Bi2WO6 (Aea2)
functional: r²SCAN+rVV10
conduction-band density of states effective mass: 2.92 m0
valence-band DOS effective mass: 5.68 m0
minimum CB to CB+1 separation ΔE_min around the CBM: 0.99 eV
minimum directional electron effective mass: 0.68 m0
m*_e along the heaviest axis: 47.29 m0
splitting between the spin-up and spin-down conduction band minima: 0.00 eV

Zr3TiO8 (I-42m)
functional: HSE06 hybrid DFT
mean atomic volume: 11.0 Å³/atom

monoclinic FeMo₁₇N₃₆ (Cm), (111) surface
functional: r2SCAN meta-GGA
E_surf: 2.21 J/m^2

trigonal Ni₅Ga₆ (P3̄m1)
functional: r2SCAN meta-GGA
surface energy of the most stable facet and termination: 1.22 J/m^2
WF of the most easily formed facet in its most stable termination: 4.66 eV

cubic Sc₄C₃ (I4̄3d), (100) surface
functional: HSE06, as a correction to r²SCAN+rVV10
IP_HSE06: 3.20 eV
depth of the HSE06 conduction band edge below the vacuum level at the most stable surface: 2.33 eV

scheelite-type AgReO₄, neutral O-site vacancy, O-rich
functional: r²SCAN+rVV10
formation enthalpy: 4.00 eV

beta-BiFeO₃ (Pnma)
functional: HSE06 hybrid DFT
site magnetic moment (max.): 4.00 Bohr magnetons
magnetization: 0.00 T
energetic preference for ferromagnetism over the lowest-lying alternative ordering: -179 meV per magnetic atom
observed: BiFeO3 (R3c): saturation magnetisation 0.0146 T (nanostructure, 300 K, weak ferromagnetism, nanocrystalline film, from hysteresis loop); BiFeO3 (rhombohedrally distorted perovskite, R3c): ordered moment 4.11 μB (single crystal, for Fe)

orthorhombic NaCN₂H (Pbcm)
functional: PBE0
mean atomic volume: 12.0 Å³/atom
observed: volume 11.86 Å³/atom (diffraction)